At the MACE-MPA-0+D3(BJ) (machine-learned potential) level, zirconium titanate (space group I-4m2) (remark: without LO-TO splitting) shows a maximum zone-center phonon frequency (no LO-TO splitting) of 615 1/cm. In the lab, ZrTiO4 (zirconium titanate, Zr/Ti disordered, Pbcn) shows a highest zone-centre phonon of 790 cm⁻¹ (powder, Raman spectroscopy). At the DFT-HSE06 level, w-boron nitride (space group P6_3mc) ((10-10) biaxial strain, ε∥ = +2%, ε⊥ = 0) shows a calculated direct band gap of 9.622 eV. As measured, BN (hexagonal (layered), P63/mmc) has a smallest direct gap of 6.42 eV (film, 300 K, photocurrent excitation spectroscopy). According to GFN1-xTB (tight binding), Bi2Te2Se (space group R-3m) ((0001)-plane biaxial strain: -3%) has a frequency of the lowest Γ-point optical mode (negative values denote imaginary frequencies) of 40.53 1/cm. At the DFT (LDA) level, GeBi2S2Te2 (space group R3m) shows a volume per atom of 26.2 Å³/atom.